Simulation summary

Calculations on Ba2O6TiZr [Fm-3m] with r2SCAN yield a V/N of 13.7 A^3/atom.

With PBEsol, we obtain for CoAlSb [F-43m] a V/N of 16.4 A^3/atom.

Calculations on Tc2CH [P63/mmc] with r2SCAN yield a V/N of 8.9 A^3/atom.

With r²SCAN+rVV10, we obtain for BrClRb [I4/mmm] a V/N of 35.3 A^3/atom.

With r2SCAN, we obtain for AgS2 [Pa-3] a V/N of 19.8 A^3/atom.

With PBE, we obtain for BeAsH [R3m] a V/N of 18.1 A^3/atom.

Calculations on Ca2InPd [Fm-3m] with r2SCAN yield a V/N of 24.9 A^3/atom.

With HSE06, we obtain for PN [Pnma] a V/N of 15.5 A^3/atom.

Calculations on As2Mn2Zn [P2/m] with r2SCAN yield a V/N of 20.4 A^3/atom. In the lab, As2Mn2Zn (P-3m1) shows a volume of 19.13 Å³/atom (diffraction).

Calculations on AsO8PSb2 [P21/m] with r2SCAN yield a V/N of 14.7 A^3/atom.

Calculations on CaInSe [P4/nmm] with r²SCAN+rVV10 yield a V/N of 26.5 A^3/atom.

With r2SCAN, we obtain for SiTa [Cmcm] a V/N of 15.1 A^3/atom.

With PBE, we obtain for BaBi2Li2 [I4/mmm] a V/N of 28.6 A^3/atom.

With r2SCAN, we obtain for YGeS [P4/nmm] a V/N of 20.9 A^3/atom.

Calculations on C2MgN4Zn [C2/m] with HSE06 yield a V/N of 10.8 A^3/atom.

Calculations on Cl6K2Pd [Fm-3m] with HSE06 yield a V/N of 26.8 A^3/atom. In experiments on it, the volume is 24.86 Å³/atom (diffraction).

Calculations on InPd2Sr2 [C2/c] with r2SCAN yield a V/N of 25.7 A^3/atom. In the lab, it shows a volume of 25.54 Å³/atom (diffraction).

Calculations on Ta2Te4Tl [R-3m] with r²SCAN+rVV10 yield a V/N of 28.8 A^3/atom.

Calculations on GaSnYb [P63/mmc] with BEEF-vdW yield a V/N of 26.1 A^3/atom.

Calculations on rhombohedral In2S4Zn [R3m] with r2SCAN yield a V/N of 23.2 A^3/atom. Measurements on it find a volume of 22.65 Å³/atom (diffraction).

Calculations on CsRbC2 [Pnma] with r2SCAN yield a V/N of 29.2 A^3/atom.

Calculations on Pt3Sc2Ti [Cmmm] with r2SCAN yield a V/N of 17.3 A^3/atom.

Calculations on AlO4Sb [P2/c] with HSE06 yield a V/N of 9.9 A^3/atom.

With r²SCAN+rVV10, we obtain for SnS [R3m] a V/N of 24.5 A^3/atom. Measurements on SnS (Pnma) find a volume of 24.19 Å³/atom (diffraction).